CTi2 in P-3m1 by AM05 → V/N 12.9 A^3/atom
IrIn2BiO8 in Cmmm, +0.8% biaxial strain in the (001) plane by DFT-PBEsol → V/N 12.9 A^3/atom
N in P63/mmc, +1% biaxial strain in the (0001) plane by rev-vdW-DF2 (remark: doubtful: two programs disagree under rev-vdW-DF2) → V/N 22.3 A^3/atom
In3Au3Ni4 in P2/m by MACE-MPA-0 (machine-learned potential) → V/N 17.2 A^3/atom
Zr4GaSi in I422, at 3 GPa by r2SCAN+SOC → V/N 19.4 A^3/atom
Ca2N in R-3m by rev-vdW-DF2 → V/N 23.4 A^3/atom [measured: volume = 24.02 Å³/atom (298 K, diffraction)]
V4O9 in Pnma, +0.5% uniaxial strain along [010] by DFT-PBEsol → V/N 11.2 A^3/atom [measured: unstrained V4O9 (Pnma): volume = 11.76 Å³/atom (diffraction)]
Pt2SnSi in P21/m by DFT-PBEsol → V/N 17.7 A^3/atom
AuBiF6 in Fm-3m by DFT-PBEsol → V/N 20.1 A^3/atom
CuAg5 in Cmmm by DFT-r2SCAN → V/N 16.4 A^3/atom
Cu3Sr2O5 in Cmmm, (010) biaxial strain, ε = +1% by DFT-r2SCAN → V/N 13.3 A^3/atom
SnZn2Ni3 in P-3m1 by DFT-PBEsol → V/N 12.7 A^3/atom
Ga2Sc3Na3N6 in P-6 by DFT-PBEsol → V/N 13.2 A^3/atom
KAsHf2O6 in Amm2, at 6 GPa by PET-OMAD-S (machine-learned potential) → V/N 13.2 A^3/atom
InNiMg5 in P4/mmm by DFT-PBEsol → V/N 20.2 A^3/atom
Al6W2Ti in C222, under an applied pressure of 6 GPa by EAM (force field) → V/N 16.3 A^3/atom